Computed values

| Crystal | Space group | Case | Method | Remark | Result | experiment |
|---|---|---|---|---|---|---|
| Pt3Zr2Se10 | C2/m, No. 12 | - | r²SCAN+D3(BJ) | - | avg. interlayer spacing 5.971 Å | - |
| Rb2CaZn2S4 | C2/m | - | r²SCAN+D4 | - | ε(0) 8.9 | - |
| La2LiO3H | Immm, No. 71 | (010)-oriented surface, 5.6 Å film | N12-SX | - | computed min. direct gap 2.596 eV | - |
| PdHfSi | P-62m, No. 189 | (10-10)-oriented surface, 7.6 Å film | r²SCAN | - | WF 4.14 eV | - |
| YBa2S3 | C2/m, No. 12 | - | HSE | - | computed energy gap 0.00 eV | - |
| Au2ZnRh2Y3 | Ama2, No. 40 | - | GGA-PBEsol | - | computed energy gap 0.00 eV | - |
| open-framework Si (Si24) | Cmcm | Re substituting for Si (site 2 of 3), 1 in 36 | GGA-PBEsol | doubtful: the moment doesn't fit the electron count, so bands are partly filled on this k-mesh | computed widest DOS gap near the Fermi level EF 0.281 eV; computed HOMO-LUMO gap 0.000 eV | undoped Si (Cmcm): band gap 1.29 eV (powder, optical absorption edge) |
| Rb2PbTe2 | Ibam | neutral Te vacancy, 30-atom cell | HSE | - | computed widest DOS gap near the Fermi level EF 1.169 eV; computed HOMO-LUMO gap 1.169 eV | - |
| CrBa2O3F | P4/nmm, No. 129 | (100)-oriented surface, 9.8 Å film | HISS | - | net spin moment 0.43 μB/atom | - |
| SnGaRu2Sc4 | R-3m, No. 166 | - | r²SCAN+SOC | - | DOS within ~0.4 eV of EF 0.479 states/eV per atom | - |
| orthorhombic SnCdO3 | - | (100)-oriented surface, 11.2 Å film | HSE | - | ionisation energy 7.26 eV | - |
| W3TaSe6Te2 | P-6m2, No. 187 | substitutional Nb on the W site (next to 3 Se and 3 Te), 1 in 9 | HSE | doubtful: it includes the strain energy of another functional's geometry | substitutional energy -0.98 eV | - |
| CuRb4Si2O7 | P-1, No. 2 | neutral O monovacancy (site 3 of 4), 28-atom cell | DSH | - | computed widest DOS gap near the Fermi level EF 4.324 eV; computed HOMO-LUMO gap 4.324 eV; total magnetic moment per cell 2 μB; largest local magnetic moment (spin contribution) 0.868 μB | - |
| Ag2ZnSiS4 | Fmm2, No. 42 | - | GGA-PBEsol | - | onset of the high-absorption region (α ≥ 10/μm) 2.867 eV; 589 nm reflectivity 24.67 %; real part of the complex refractive index at 589 nm 2.967; extinction coefficient k at 589 nm 0.128; real part of the complex refractive index at 193 nm 2.470; extinction coefficient k at 193 nm 1.873 | - |
| Sn3AlCu4La2 | C222, No. 21 | substitutional Zn on the Sn site (4-fold site), 1 in 9 | optB88-vdW | doubtful: it includes the strain energy of another functional's geometry | substitutional energy 0.25 eV | - |
| InAsF6 | R-3, No. 148 | (11-20)-oriented surface, 3.8 Å film | GGA-PBEsol | - | computed min. direct gap 4.085 eV | - |
| SnWS3Te | Imm2, No. 44 | (110)-oriented surface, 10.5 Å film | GGA-PBEsol | - | WF 5.12 eV | - |
| TiS2 | - | Cl substituting for S in a sheet, 1 in 24 | r²SCAN | - | computed widest DOS gap near the Fermi level EF 0.505 eV; computed HOMO-LUMO gap 0.000 eV | - |
| ZnInGa3 | P1 | - | SCAN+rVV10 | - | DOS within ~0.4 eV of EF 0.332 states/eV per atom | - |
| WTaS3Se | Cm, No. 8 | - | optB88-vdW | doubtful: it includes the strain energy of another functional's geometry | heat of formation -1.00 eV/atom | - |
| Ca2TiPt3Si4 | P-4m2 | neutral Si vacancy (site 1 of 3), 40-atom cell | DFT-LDA | - | DOS within ~0.4 eV of EF 0.504 states/eV per atom | - |
| TaSe2 | R-3m, No. 166 | free-standing 2D crystal, 2 layers | rVV10 | - | DOS within ~0.2 eV of EF 0.605 states/eV per atom | - |
| SnGeBi2Te5 | R3m | Cl substituting for Te (next to 6 Bi), 1 in 20 | DFT-LDA | doubtful: it includes the strain energy of another functional's geometry | substitutional energy -0.70 eV | - |
| CdAg2GeSe3Te | Cm, No. 8 | (010)-oriented surface, 12.6 Å film | HISS | - | computed min. direct gap 1.979 eV | - |